At the DFT-HSE06 level, TiZrSr2O6 in P4mm shows a computed band gap of 3.48 eV.
At the PBEsol+DMFT level, Ni2VZrGe4 in P4mm (using the ZrTiNi2Ge4 cell parameters) shows a computed band gap of 0.00 eV.
At the M11 level, GaCd2CuSe4 in Pmn21 shows a computed band gap of 5.94 eV.
According to DFT-r2SCAN, SnCdSTe in I-4m2 has a computed band gap of 0.00 eV.
At the DFT-HSE06 level, Cd4GeTe5 in R-3m (using the Cd4SnTe5 cell parameters) shows a computed band gap of 0.00 eV.
At the DFT-HSE06 level, MnNi5Ga6 in Immm (-2% biaxial strain in the (001) plane) (remark: not the ground state; doubtful: it relaxed to a cell whose proportions differ from the given one's by over 8%) shows a computed band gap of 0.00 eV.
At the DFT-HSE06 level, Pb4Cd2I11Br in Pm shows a computed band gap of 2.65 eV.
According to RS-DDH, BiScPb2O6 in Fm-3m has a computed band gap of 3.64 eV.
At the DFT-HSE06 level, Ag8Ta in I4/mmm ((001)-plane biaxial strain: +1.6%) shows a computed band gap of 0.00 eV.
At the HISS level, MoMgO4 in C2/c shows a computed band gap of 4.87 eV. In the lab, MoMgO4 (C2/m) shows a band gap of 4.97 eV (single crystal, optical absorption edge).
According to LDA (VWN), Ga5CoZr in P4/mmm (using the LuCoGa5 cell parameters) has a computed band gap of 0.00 eV.
At the DSH level, Sc2GaAlN4 in I-4 (-3% uniaxial strain along [110]) shows a computed band gap of 4.60 eV.
According to HSE12, Ni2PtCo3FeMn in P2/m ((001) in-plane biaxial strain of +3.6%, no out-of-plane cell relaxation) has a computed band gap of 0.00 eV.
According to DFT-HSE06, InPd4Mn2P in R-3m has a computed band gap of 0.00 eV.
At the HISS+SOC level, Mo8Nb2Ta in C2/m ((001)-plane biaxial strain: +1%) shows a computed band gap of 0.00 eV.
At the DFT-HSE06 level, InSb shows a computed band gap of 0.31 eV. When it is measured, the band gap is 0.17 eV (ZnS type, 298 K).
At the DFT-PBEsol level, AlGaInScAs4 in Pm (P = 0.5 GPa) shows a computed band gap of 0.61 eV.
At the DFT-HSE06 level, PbMg2F6 in P-31m shows a computed band gap of 6.77 eV.
According to GW (G₀W₀@r2SCAN), BAlAs2 in P3m1 has a computed band gap of 0.87 eV.
At the DFT-r2SCAN level, HgCsNO3Cl2 in P63/mmc ((10-10)-plane biaxial strain: +0.5%) shows a computed band gap of 3.44 eV. In the lab, unstrained HgCsNO3Cl2 (P63/mmc) shows a band gap of 3.1 eV.
At the HSE06+D3(BJ) level, ordered Hf0.5Ti0.5Te2 in C2/m shows a computed band gap of 0.00 eV.
According to DFT-r2SCAN, Ir7CoRu4 in C2 (uniaxial [010] strain of -1.2%) has a computed band gap of 0.00 eV.
According to DD-r2SCANH, KRbC2O2 in Cmcm has a computed band gap of 5.17 eV.
According to DFT-r2SCAN, Mo3Hf4 in C2/m has a computed band gap of 0.00 eV.